Calculated properties

Q: What does DFT-PBEsol give for Al3Cu2Ag3 (P3m1)?
A: The lowest zone-centre optic mode frequency (negative when imaginary) is 37.78 1/cm.

Q: What does DFT-HSE06 give for Mn5MgO8 (I-4m2) (remark: not the ground state)?
A: The computed widest gap in the density of states around EF is 2.250 eV, the computed E_gap (HOMO-LUMO) is 2.250 eV and the maximum spin magnetic moment on a single atom is 4.518 μ_B.

Q: What does r2SCAN+rVV10 give for a Na_Ti center in ordered Zr0.5Ti0.5Se2 (P2/m) (12.5% Na)?
A: The density of states N(E) averaged over approximately EF ± 0.4 eV is 0.261 states/eV per atom.

Q: What does r2SCAN+SOC give for the (101) surface of CuInSn (P42/mmc) (10.9 Å film)?
A: The E_vac − EF is 4.29 eV.

Q: What does r2SCAN+SOC give for a Ca_In center (10-fold site) in tetragonal InTe (I4/mcm) (1 in 16) (remark: doubtful: the cell's symmetry or starting geometry may have kept it from a lower structure)?
A: The substitution energy is -2.25 eV.

Q: What does r2SCAN+D4 give for a V_Na^0 center in ZnNaSO4F (C2/c) (32-atom cell, from the pure elements)?
A: The formation energy is 5.74 eV.

Task: estimate the r2SCAN+D3(BJ) result for AsP (P21/m).
Answer: density of states N(E) averaged over approximately EF ± 0.4 eV 0.153 states/eV per atom

Measurements on AlNi (Pm-3m) find a volume of 11.96 Å³/atom (diffraction).
Task: estimate the DFT-PBEsol result for AlNi (P213).
Answer: average volume per atom 12.0 Å^3/atom

Q: What does DFT-PBEsol give for RuOs3Te4Se4 (C2/m) (remark: doubtful: the gap is so narrow that the bands may be crossed or inverted)?
A: The computed Eg is 0.04 eV.

Task: estimate the rev-vdW-DF2 result for B4P3N (Imm2).
Answer: ΔEf -0.17 eV per atom

Task: estimate the r2SCAN+D3(BJ) result for PdTaF6 (C2/m).
Answer: cell length a 7.913 Å, unit-cell edge length b 5.942 Å, c-axis lattice parameter 5.362 Å, density ρ 5.630 g/cm3, nearest-neighbor distance averaged over all atoms 1.946 Å and angle between the a and c axes of the conventional cell 110.1 degrees

Q: What does DFT-r2SCAN give for a Ta_Nb center in NbZr5CN5 (P4/mmm) (1 in 4)?
A: The cell length a is 3.235 Å, the c-axis lattice parameter is 13.77 Å, the average bond length at the dopant site (6 nearest neighbors) is 2.232 Å and the per-atom volume change ΔV/V0 is -0.087 %.